* orthorhombic NbPdSi (space group Pnma, No. 62), biaxially strained by +2.4% in the (010) plane: optB88-vdW DOS within ~0.4 eV of EF 0.561 states/eV per atom
* tetragonal YScAu2Cd2 (space group P4/mmm, No. 123): SevenNet-0 (machine-learned potential) average volume per atom 22 A^3/atom
* B2 indium(III) phosphide: MS0 calculated VBM–CBM gap 0.0 eV [experiment: InP (zinc blende, F-43m): band gap = 1.34 eV (300 K)]
* orthorhombic TaNbNi2Si2 (space group Pmn21, No. 31), under an applied pressure of 12 GPa: PET-MAD-S 1.6 (machine-learned potential) average volume per atom 13 A^3/atom
* orthorhombic In5Zn (space group Pmma, No. 51), fixed Mg5Zn cell: SCAN DOS within ~0.4 eV of EF 0.421 states/eV per atom
* Bi3SbTe6 (space group R-3m), at 2 GPa: hybrid DFT (HSE06) calculated VBM–CBM gap 0.5 eV
* hexagonal RbGdS2 (space group P63/mmc, No. 194): r2SCANh net magnetic moment μ 1.8 μ_B/atom
* monoclinic Nb2CoAl4 (space group Cm, No. 8), alternating spin-up and spin-down (110) planes: HSEsol DOS within ~0.4 eV of EF 0.216 states/eV per atom, max. atomic spin moment ms 1.850 μB
* tetragonal SrMnSn (space group P4/nmm, No. 129): GAM average volume per atom 30 A^3/atom [experiment: volume = 28.01 Å³/atom (diffraction)]
* trigonal Ga3AlPAs3 (space group P3m1, No. 156), biaxially strained by +2% in the (10-10) plane, cell otherwise fixed: r2SCAN+D3(BJ) mh* (harmonic average over directions) 0.186 m_e
* monoclinic SnGe2SSe5 (space group Cm, No. 8): rev-vdW-DF2 (remark: doubtful: the gap is so narrow that the bands may be crossed or inverted) calculated VBM–CBM gap 0.0 eV
* rhombohedral LiBiO3 (lithium bismuthate) (space group R3c, No. 161): DFT (PBEsol) (remark: without LO-TO splitting) maximum zone-center phonon frequency (no LO-TO splitting) 613 1/cm
* hexagonal Y2SnC (space group P63/mmc, No. 194): rev-vdW-DF2 (remark: doubtful: it includes the strain energy of another functional's geometry) formation energy -0.7 eV per atom
* FeCu4CoAl6 (space group Amm2): hybrid DFT (HSE06) calculated VBM–CBM gap 0.0 eV
* monoclinic Pb6SnS3Se4 (space group Cm, No. 8): TM (remark: doubtful: it includes the strain energy of another functional's geometry) formation energy -0.6 eV per atom
* monoclinic NbWGe2Si2 (space group C2/m, No. 12), biaxially strained by -1.6% in the (001) plane: PET-MAD-S 1.6 (machine-learned potential) average volume per atom 14 A^3/atom
* tetragonal CoNi3 (space group I4/mmm, No. 139): MEAM (force field) B0 195 GPa
* rhombohedral HfOBr2 (space group R3m, No. 160), under an applied pressure of 0.5 GPa: vdW-DF3-opt2 calculated VBM–CBM gap 2.3 eV
* WO2 (space group Pbcn), on the lattice of SnO2: DFT (r2SCAN) reflectivity at 589 nm 44.12 %, RI at 589 nm 3.083, extinction coefficient κ (λ = 589 nm) 2.324, RI at 193 nm 1.870, extinction coefficient κ (λ = 193 nm) 1.042
* monoclinic C6H10S2 (space group P21/c, No. 14), biaxially strained by +1.5% in the (001) plane, cell otherwise fixed: rVV10 (remark: doubtful) effective mass of electrons 0.85 m_e
* trigonal Ca3Mg6BiSb2As3 (space group P31m, No. 157): DFT (PBEsol) formation energy -0.8 eV per atom
* orthorhombic La2Co4SiGeN2 (space group Amm2, No. 38), non-spin-polarized: DFT (PBEsol) lattice parameter along the a axis 6.760 Å, b-axis length 3.790 Å, unit cell dimension c 10.78 Å, mass density 7.726 g/cc, average nearest-neighbour interatomic distance 2.068 Å
* tetragonal Zr2NiGa (space group P4/mmm, No. 123): DFT (PBEsol) average volume per atom 17 A^3/atom
* Cs2KAgF6 (space group Fm-3m): SevenNet-0 (machine-learned potential) formation energy -2.1 eV per atom
* zinc-blende BeS (space group F-43m), +1.5% biaxial strain in the (111) plane: hybrid DFT (HSE06) lattice parameter along the a axis 4.891 Å, mass density 2.333 g/cc, average nearest-neighbour interatomic distance 2.100 Å, shortest S–neighbor distance in the first coordination shell 2.100 Å, maximum first-shell bond length around sulfur 2.124 Å, strain component in the direction normal to (111) -0.549 % [experiment: unstrained BeS (ZnS type, F-43m): density = 2.36 g/cm³; unstrained BeS (sphalerite, F-43m): a = 4.86 Å (powder)]
* monoclinic SbAlCl6 (space group C2/m, No. 12): r2SCAN+D3(BJ) average volume per atom 29 A^3/atom
* hexagonal Sc6GaSi (space group P-6m2, No. 187): TM DOS within ~0.2 eV of EF 1.553 states/eV per atom
* rhombohedral Sb2AsTe (space group R-3m, No. 166): PET-OMat-S (machine-learned potential) formation energy 0.0 eV per atom
* tetragonal Pt5CdSi (space group P4/mmm, No. 123): HISS+SOC DOS within ~0.2 eV of EF 0.404 states/eV per atom
* Cu9In2Ge (space group I4/mmm), I4/mmm order with 56% unlike pairs: hybrid DFT (HSE06) (remark: doubtful) DOS within ~0.4 eV of EF 0.211 states/eV per atom
* GaAs5 (space group Cc): HSE06+D3(BJ) calculated lowest direct band-gap energy E_dir 1.124 eV
* tetragonal V3CrC4 (space group P4/mmm, No. 123): mBEEF DOS within ~0.2 eV of EF 0.606 states/eV per atom